Computed values

* CdInGaO4 (Imma), -0.75% biaxial strain in the (100) plane: DFT (LDA) calculated band gap 0.9 eV
* rutile ZnF2 (P42/mnm), +2.4% biaxial strain in the (001) plane: GW (G₀W₀@PBE) calculated band gap 6.6 eV; vs measured: unstrained ZnF2 (P42/mnm): band gap 7.0 eV
* YCuTe2 (P3m1), +2.4% biaxial strain in the (10-10) plane: DFT (LDA) calculated band gap 0.2 eV; vs measured: unstrained YCuTe2 (low-temperature trigonal, P-3m1): band gap 0.6 eV (ceramic)
* CdCl2 (R-3m), +3% biaxial strain in the (0001) plane: HSE06@PBE calculated band gap 4.5 eV; vs measured: unstrained CdCl2 (R-3m): band gap 6.4 eV (single crystal, near-normal-incidence reflectance)
* NbAs2 (C2/m): PW91 calculated band gap 0.0 eV; vs measured: band gap 0 eV (a metal, no gap)
* InGa3Se4 (P3m1): revTPSS calculated band gap 0.9 eV
* Ti2InC MAX phase: SCAN calculated band gap 0.0 eV; vs measured: band gap 0 eV (a metal, no gap)
* 4H-SiC (P63mc): hybrid DFT (HSE06) calculated band gap 3.1 eV; vs measured: band gap 3.26 eV (4H, indirect)